Simulation summary

formula  space group  system  functional  remark  result  experiment
LiSbBr6  R-3  -  HSEsol  -  formation enthalpy -0.71 eV/atom  -
ScZnAl  R-3m  -  DFT-PBE  -  magnetic moment per atom 0.00 μB/atom  -
LiMn4Zn4Ge4  Imm2  -  DFT-r2SCAN  the magnetic order is undecided  maximum local magnetic moment 3.38 μB; saturation magnetisation μ_0M_s 0.00 T; Fermi-level spin polarization magnitude 0.0 %; E(lowest non-FM order) − E(FM) -2.2 meV per magnetic atom  -
HfPdGa  P-6m2  -  DFT-PBE  -  theoretical density 11.33 g/cm3; energy of cohesion 4.91 eV/atom; density of states at the Fermi energy 0.77 per eV per atom  -
MnO2 (manganese dioxide)  Pbcn  -  DFT-r2SCAN  -  formation enthalpy -1.99 eV/atom  MnO2 (pyrolusite, β, P42/mnm): formation enthalpy -520.03 kJ/mol
RbYTe5  P4bm  -  r2SCAN+rVV10  -  mean atomic volume 34.7 Å^3/atom  -
post-perovskite sodium magnesium fluoride  -  -  DFT-r2SCAN  -  mean atomic volume 10.9 Å^3/atom  NaMgF3 (Pnma): volume 11.15 Å³/atom (25 K, diffraction)
NiCrF6  R-3  -  DFT-r2SCAN  -  calculated lowest direct bandgap 0.50 eV  -
Fe5Co3  P4/mmm  -  DFT-r2SCAN  -  magnetic moment per atom 2.40 μB/atom  -
AgF2 (silver(II) fluoride)  Pbca  -  DFT-PBE  -  theoretical density 5.25 g/cm3; formation energy with respect to competing phases 7 meV per atom; energy of cohesion 2.76 eV/atom  density 5.942 g/cm³ (orthorhombic)
TlCu2VO4  P42/n  -  DFT-r2SCAN  -  mean atomic volume 19.4 Å^3/atom  -
Ca2Cu3GaSb  P63/mmc  -  DFT-r2SCAN  -  formation enthalpy -0.48 eV/atom  -
CrVAsO6  P312  -  DFT-r2SCAN  -  mean atomic volume 9.6 Å^3/atom  -
Fr2RbCdF5  P4/mmm  -  DFT-r2SCAN  -  theoretical density 6.00 g/cm3; formation energy with respect to competing phases 32 meV per atom  -
ZrMn3N  P4/mmm  -  r2SCAN+rVV10  -  magnetic moment per atom 0.62 μB/atom  -
kutnahorite (CaMn(CO3)2)  -  start: r²SCAN  spin-polarised G₀W₀@r2SCAN  -  energy of the lowest unoccupied d state above the CBM (G0W0 from r2SCAN) 0.00 eV  -
RbCeSe4  P4/nbm  -  DFT-r2SCAN  -  magnetic moment per atom 0.17 μB/atom  -
Cs2KScCl6  R3  -  r2SCAN+rVV10  -  theoretical density 2.74 g/cm3; formation energy with respect to competing phases 62 meV per atom; energy of cohesion 3.88 eV/atom  -
Ba2CdAs2  Cmc21  -  r2SCAN+rVV10  -  formation enthalpy -1.16 eV/atom  -
K2Mn2O3  P42/nnm  -  DFT-PBE  -  maximum local magnetic moment 3.19 μB; saturation magnetisation μ_0M_s 0.00 T; E(lowest non-FM order) − E(FM) -172 meV per magnetic atom  -
CoBe2  Fd-3m  -  DFT-PBE  -  mean atomic volume 8.2 Å^3/atom  -
BaS·8H2O  Amm2  -  DFT-r2SCAN  -  formation enthalpy -1.11 eV/atom  -
LiPbBr3  R-3  -  DFT-HSE06  -  calculated bandgap 3.95 eV  -
CrSbS3 (chromium antimony trisulfide)  Pnma  transition: Curie  PBE force theorem, Monte Carlo  -  T_C from force-theorem J_ij 53 K  -
monoclinic lithium zirconate  C2/c  -  DFT-HSE06  -  mean atomic volume 10.1 Å^3/atom  -
NiFe3O6  R3  -  r2SCAN+U  -  mean atomic volume 10.0 Å^3/atom  -
defect pyrochlore CsTaTeO6  Imma  -  DFT-HSE06  -  calculated lowest direct bandgap 4.51 eV  -
RbBiTi2O6  R3m  -  r2SCAN+rVV10  -  mean atomic volume 12.7 Å^3/atom  -
CaZn  Cmcm  -  r2SCAN+rVV10  -  K_0 36 GPa; G-modulus 15 GPa; elastic modulus (E) 40 GPa  -
Tl2TiO3  Pnma  -  r2SCAN+rVV10  -  bulk modulus B 34 GPa  -
SrFeH8  Ccce  -  DFT-r2SCAN  -  mean atomic volume 8.1 Å^3/atom  -
MgV2F6  P21  -  r2SCAN+U  -  maximum local magnetic moment 2.25 μB; saturation magnetisation μ_0M_s 0.00 T; E(lowest non-FM order) − E(FM) -35 meV per magnetic atom  -